Crystal; Space group; Case; Functional; Remark; Volume [Å³/atom]; experiment
Mg2Si; Fm-3m; +1% uniaxial strain along [111]; PBEsol; -; 21; unstrained Mg2Si (Fm-3m): volume 21.34 Å³/atom (diffraction)
4H hexagonal Ag; -; starting from the P63/mmc structure; PET-MAD-S 1.6 (machine-learned potential); -; 17; volume 18.04 Å³/atom (diffraction)
tetragonal B₂NAs; P4̄m2, No. 115; -1.5% [110] uniaxial strain; PET-OMat-S (machine-learned potential); -; 10; -
cubic Ti; Fm3̄m, No. 225; -; r2SCAN; -; 17; Ti (P63/mmc): volume 17.64 Å³/atom (diffraction)
hexagonal ordered Ta₀.₅Nb₀.₅C; P6̄m2, No. 187; -; PET-MAD-S 1.6 (machine-learned potential); -; 13; -
B2 RuHf; -; -; PBE; -; 17; volume 16.77 Å³/atom (diffraction)
ScIn3N4; P3m1; -; PBEsol; -; 15; -
orthorhombic ordered PtTe₀.₅S₀.₅; Fmmm, No. 69; -; PBEsol; doubtful; 22; -
tetragonal strontium zinc nitride Sr₂ZnN₂; I4/mmm, No. 139; -; PET-MAD-S 1.6 (machine-learned potential); -; 19; volume 19.24 Å³/atom (diffraction)
MoP; P-6m2; +1.6% uniaxial strain along [0001]; AM05; -; 14; unstrained MoP (P-6m2): volume 14.35 Å³/atom (diffraction)
fluorite CdF₂; -; at 5 GPa; PBEsol; -; 13; CdF2 (Fm-3m) at ambient pressure: volume 13.03 Å³/atom (diffraction)
wurtzite InN; P6₃mc, No. 186; -; PBE; -; 16; volume 15.39 Å³/atom (diffraction)
Mg2SiO4; Fd-3m; -; PET-OMAD-S (machine-learned potential); -; 9; volume 9.36 Å³/atom (diffraction)
rutile IrO₂; -; under biaxial strain of +1.2% in the (001) plane; MACE-MPA-0 (machine-learned potential); -; 11; unstrained IrO2 (P42/mnm): volume 10.68 Å³/atom (diffraction)
CrB-type CaSi; -; -; RPBE; -; 24; volume 24.22 Å³/atom (diffraction)
CuAu-ordered GaSb₀.₅As₀.₅; P4̄m2, No. 115; -; LDA; -; 25; -